Simulation summary

Task: estimate the PBEsol+DMFT at 600 K, paramagnetic result for MnCr2O8 in P-3.
Answer: max. local √⟨m_z²⟩ (DMFT) 3.07 μ_B, largest long-lived local moment along one axis in paramagnetic DMFT 2.8 μ_B and DMFT band gap in the paramagnetic phase 1.8 eV

Task: estimate the PBEsol+DMFT at 600 K, paramagnetic result for barium nickel niobium oxide (Ba3NiNb2O9) in P-3m1.
Answer: max. local √⟨m_z²⟩ (DMFT) 1.91 μ_B, largest long-lived local moment along one axis in paramagnetic DMFT 1.9 μ_B and DMFT band gap in the paramagnetic phase 3.1 eV

Task: estimate the PBEsol+DMFT at 600 K, paramagnetic result for ilmenite NiO3Ti in R-3.
Answer: max. local √⟨m_z²⟩ (DMFT) 1.90 μ_B, largest long-lived local moment along one axis in paramagnetic DMFT 1.9 μ_B and DMFT band gap in the paramagnetic phase 3.3 eV

Q: What does PBEsol+DMFT at 600 K, paramagnetic give for ZnMnTi2O6 in R3?
A: The max. local √⟨m_z²⟩ (DMFT) is 4.81 μ_B, the largest long-lived local moment along one axis in paramagnetic DMFT is 4.8 μ_B and the DMFT band gap in the paramagnetic phase is 2.7 eV.

Q: What does PBEsol+DMFT at 600 K, paramagnetic give for BaCr2La2O9Ti in Cmmm?
A: The max. local √⟨m_z²⟩ (DMFT) is 3.02 μ_B and the largest long-lived local moment along one axis in paramagnetic DMFT is 2.9 μ_B.

Q: What does PBEsol+DMFT at 600 K, paramagnetic give for lithium manganese oxide (Li4Mn3O8) in R-3m?
A: The max. local √⟨m_z²⟩ (DMFT) is 3.16 μ_B, the largest long-lived local moment along one axis in paramagnetic DMFT is 3.0 μ_B and the DMFT band gap in the paramagnetic phase is 2.1 eV.

Q: What does PBEsol+DMFT at 600 K, paramagnetic give for A-site-ordered BaMn2O6Y in C2/m?
A: The max. local √⟨m_z²⟩ (DMFT) is 3.59 μ_B, the largest long-lived local moment along one axis in paramagnetic DMFT is 3.4 μ_B and the charge gap of the paramagnetic DMFT solution is 0.0 eV.

In experiments on NiPS3 (C2/m), the band gap is 1.8 eV (monoclinic layered, single crystal, spectroscopic ellipsometry).
Task: estimate the PBEsol+DMFT at 600 K, paramagnetic result for NiPS3 in C2/m.
Answer: max. local √⟨m_z²⟩ (DMFT) 1.85 μ_B, largest long-lived local moment along one axis in paramagnetic DMFT 1.8 μ_B and DMFT band gap in the paramagnetic phase 2.4 eV

Q: What does PBEsol+DMFT at 600 K, paramagnetic give for potassium vanadium chloride (KVCl3) in P6_3/mmc?
A: The max. local √⟨m_z²⟩ (DMFT) is 3.01 μ_B, the largest long-lived local moment along one axis in paramagnetic DMFT is 2.9 μ_B and the DMFT band gap in the paramagnetic phase is 2.7 eV.

Q: What does PBEsol+DMFT at 600 K, paramagnetic give for chromium titanium oxide (CrTiO3) in C2?
A: The max. local √⟨m_z²⟩ (DMFT) is 3.02 μ_B and the largest long-lived local moment along one axis in paramagnetic DMFT is 2.9 μ_B.

Q: What does PBEsol+DMFT at 600 K, paramagnetic give for KMnCl3 in Pnma?
A: The max. local √⟨m_z²⟩ (DMFT) is 4.88 μ_B, the largest long-lived local moment along one axis in paramagnetic DMFT is 4.9 μ_B and the DMFT band gap in the paramagnetic phase is 4.6 eV.

Q: What does PBEsol+DMFT at 600 K, paramagnetic give for potassium manganese bromide (K2Mn3Br8) in R-3m?
A: The max. local √⟨m_z²⟩ (DMFT) is 4.88 μ_B, the largest long-lived local moment along one axis in paramagnetic DMFT is 4.9 μ_B and the DMFT band gap in the paramagnetic phase is 4.0 eV.

Q: What does PBEsol+DMFT at 600 K, paramagnetic give for Na5CrCl8 in Cmmm?
A: The max. local √⟨m_z²⟩ (DMFT) is 3.22 μ_B and the largest long-lived local moment along one axis in paramagnetic DMFT is 3.1 μ_B.

Q: What does PBEsol+DMFT at 600 K, paramagnetic give for Fe2Na3O6Sb in C2/m?
A: The max. local √⟨m_z²⟩ (DMFT) is 3.89 μ_B, the largest long-lived local moment along one axis in paramagnetic DMFT is 3.9 μ_B and the DMFT band gap in the paramagnetic phase is 1.7 eV.

Task: estimate the PBEsol+DMFT at 600 K, paramagnetic result for spinel CdCr2O4.
Answer: max. local √⟨m_z²⟩ (DMFT) 3.07 μ_B, largest long-lived local moment along one axis in paramagnetic DMFT 2.9 μ_B and DMFT band gap in the paramagnetic phase 2.9 eV

Task: estimate the PBEsol+DMFT at 600 K, paramagnetic result for sodium manganese iodide (Na2Mn3I8) in R-3m.
Answer: max. local √⟨m_z²⟩ (DMFT) 4.87 μ_B, largest long-lived local moment along one axis in paramagnetic DMFT 4.9 μ_B and DMFT band gap in the paramagnetic phase 4.0 eV